DFT results

| Formula | Symmetry | Case | Theory | Remark | Result | lab value |
|---|---|---|---|---|---|---|
| FeCo3PdNi3 | P-4m2 | +1.2% uniaxial strain along [001] | DFT-PBEsol | - | unit-cell parameter a 3.528 Å; lattice constant c 7.126 Å; crystal density 9.646 g/cm^3; avg. NN distance rNN 2.467 Å; minimum first-shell distance around Co 2.455 Å; maximum first-shell bond length around cobalt 2.560 Å | - |
| Mg2PbSn2S5 | I4/mmm, #139 | -1% equibiaxial strain in (001) | DFT-PBE | - | unit-cell parameter a 4.017 Å; lattice constant c 28.10 Å; crystal density 4.786 g/cm^3; avg. NN distance rNN 2.642 Å; minimum first-shell distance around Mg 2.518 Å; maximum first-shell bond length around magnesium 2.841 Å | - |
| Ba2InNbO6 | P4/mmm, #123 | under 12 GPa | DFT-PBE | - | unit-cell parameter a 4.076 Å; lattice constant c 8.249 Å; crystal density 7.006 g/cm^3; avg. NN distance rNN 2.154 Å; minimum first-shell distance around In 2.038 Å; maximum first-shell bond length around indium 2.213 Å | - |
| GeCrTe3 | R-3 | -1% biaxial strain in the (0001) plane | PBE+D3(BJ) | - | unit-cell parameter a 6.752 Å; lattice constant c 19.95 Å; crystal density 6.419 g/cm^3; avg. NN distance rNN 2.582 Å; minimum first-shell distance around Te 2.593 Å; maximum first-shell bond length around tellurium 2.734 Å | unstrained GeCrTe3 (trigonal, R-3): density = 6.091 g/cm³ (293 K, calculated from X-ray cell); unstrained GeCrTe3 (trigonal R-3 layered): a = 6.827, c = 20.562 Å (single crystal, hexagonal setting, literature diffraction) |
| CdHgSSe | P3m1, #156 | - | DFT-PBE | - | unit-cell parameter a 4.318 Å; lattice constant c 7.043 Å; crystal density 6.190 g/cm^3; avg. NN distance rNN 2.610 Å | - |
| LiMnVF6 | P321, #150 | - | PBE+U | - | unit-cell parameter a 8.861 Å; lattice constant c 4.727 Å | a = 8.711, c = 4.653 Å (293 K, diffraction) |
| lithium niobite (LiNbO2) | - | +1% equibiaxial strain in (11-20) | DFT-PBEsol | - | unit-cell parameter a 2.910 Å; lattice constant c 10.49 Å; crystal density 5.727 g/cm^3; avg. NN distance rNN 2.118 Å; minimum first-shell distance around O 2.115 Å; maximum first-shell bond length around oxygen 2.142 Å | unstrained LiNbO2 (P63/mmc): a = 2.921, c = 10.459 Å (diffraction) |
| MoTeO6 | Pmn21, #31 | - | rev-vdW-DF2 | - | unit-cell parameter a 3.779 Å; cell length b 13.53 Å; lattice constant c 3.808 Å; crystal density 5.451 g/cm^3; avg. NN distance rNN 1.843 Å | - |
| Cs6FeNiO5 | Cm, #8 | - | PBE+U | - | unit-cell parameter a 7.542 Å; cell length b 12.48 Å; lattice constant c 7.436 Å; lattice angle β of the conventional cell 96.80 degrees | - |
| Al3SbAs2 | P3m1 | -3% biaxial strain in the (0001) plane | DFT-PBE | - | unit-cell parameter a 4.046 Å; lattice constant c 10.39 Å; crystal density 3.975 g/cm^3; avg. NN distance rNN 2.495 Å; minimum first-shell distance around As 2.475 Å; maximum first-shell bond length around arsenic 2.483 Å | - |
| HfTi4Se10 | P-3m1 | -1.2% biaxial strain in the (0001) plane | PBE+D3(BJ) | - | unit-cell parameter a 3.491 Å; lattice constant c 29.57 Å; crystal density 6.168 g/cm^3; avg. NN distance rNN 2.560 Å; minimum first-shell distance around Se 2.542 Å; maximum first-shell bond length around selenium 2.628 Å | - |
| Mg2TlAlCl8 | Cmmm | at 1 GPa | DFT-PBEsol | - | unit-cell parameter a 8.118 Å; cell length b 8.680 Å; lattice constant c 8.008 Å; crystal density 3.317 g/cm^3; avg. NN distance rNN 2.427 Å; minimum first-shell distance around Cl 2.284 Å | - |
| K2CoNiF6 | P4/mmm, #123 | - | DFT-PBEsol | doubtful: the run may have ended in a false, metastable or unconverged electronic or spin state | unit-cell parameter a 4.007 Å; lattice constant c 8.062 Å; crystal density 3.975 g/cm^3; avg. NN distance rNN 2.165 Å; minimum first-shell distance around Co 2.003 Å; maximum first-shell bond length around cobalt 2.026 Å | - |
| WMoO6 | P4/mmm | at 15 GPa | DFT-PBEsol | - | unit-cell parameter a 3.722 Å; lattice constant c 7.443 Å; crystal density 6.052 g/cm^3; avg. NN distance rNN 1.859 Å; minimum first-shell distance around Mo 1.854 Å; maximum first-shell bond length around molybdenum 1.861 Å | - |
| FeCrO4 | - | atomically thin sheet, uniaxial ΔL/L0 = -3% along the in-plane direction orthogonal to a shortest lattice vector | DFT-PBEsol | - | unit-cell parameter a 2.866 Å; cell length b 4.778 Å; avg. NN distance rNN 1.873 Å; z_max − z_min of the atomic positions 1.926 Å; minimum first-shell distance around Fe 1.866 Å; maximum first-shell bond length around iron 1.881 Å | - |
| anti-CdI2-type Ti2O | - | +0.5% equibiaxial strain in (0001) | DFT-PBEsol | - | unit-cell parameter a 2.968 Å; lattice constant c 4.711 Å; crystal density 5.162 g/cm^3; avg. NN distance rNN 2.112 Å; minimum first-shell distance around Ti 2.112 Å; maximum first-shell bond length around titanium 2.112 Å | unstrained Ti2O (anti-CdI2 type, P-3m1): a = 2.959 Å (298 K); unstrained Ti2O (hexagonal, P-3m1): density = 5 g/cm³ (X-ray density) |
| Ti4MoN5 | R-3m, #166 | ε_[0001] = +3%, uniaxial | DFT-PBEsol | - | unit-cell parameter a 2.943 Å; lattice constant c 38.06 Å; crystal density 6.238 g/cm^3; avg. NN distance rNN 2.109 Å; minimum first-shell distance around N 2.087 Å; maximum first-shell bond length around nitrogen 2.180 Å | - |
| NaYFe6O8 | R-3, #148 | - | PBE+U | - | unit-cell parameter a 8.198 Å; lattice constant c 9.997 Å | - |
| GeSiN2O | Cm, #8 | - | DFT-PBEsol | - | unit-cell parameter a 5.649 Å; cell length b 9.142 Å; lattice constant c 5.007 Å; crystal density 3.718 g/cm^3; avg. NN distance rNN 1.721 Å; lattice angle β of the conventional cell 90.51 degrees | - |
| lacunar spinel V4GaS8 | F-43m, #216 | - | DFT (r2SCAN) | - | unit-cell parameter a 9.704 Å; crystal density 3.852 g/cm^3; avg. NN distance rNN 2.291 Å | a = 9.661 Å (diffraction) |
| GeSi2N4 | R3m | -3% uniaxial strain along [0001] | DFT-PBE | - | unit-cell parameter a 5.642 Å; lattice constant c 13.43 Å; crystal density 4.975 g/cm^3; avg. NN distance rNN 1.844 Å; minimum first-shell distance around Si 1.789 Å; maximum first-shell bond length around silicon 1.935 Å | - |
| BaSrHf2O6 | P4/mmm, #123 | ε_[001] = +1%, uniaxial | DFT-PBEsol | - | unit-cell parameter a 4.126 Å; lattice constant c 8.349 Å; crystal density 7.920 g/cm^3; avg. NN distance rNN 2.236 Å; minimum first-shell distance around Sr 2.897 Å; maximum first-shell bond length around strontium 2.918 Å | - |
| Ti3VC2N2 | Cm, #8 | -1.2% equibiaxial strain in (001) | DFT-PBEsol | - | unit-cell parameter a 9.783 Å; cell length b 2.937 Å; lattice constant c 5.180 Å; crystal density 5.586 g/cm^3; avg. NN distance rNN 2.067 Å; minimum first-shell distance around V 2.037 Å | - |
| ordered Hf0.5Zr0.5O2 | Cmmm, #65 | +0.5% equibiaxial strain in (001) | DFT-PBE | - | unit-cell parameter a 6.931 Å; cell length b 6.946 Å; lattice constant c 3.235 Å; crystal density 7.117 g/cm^3; avg. NN distance rNN 2.105 Å; minimum first-shell distance around Hf 2.101 Å | - |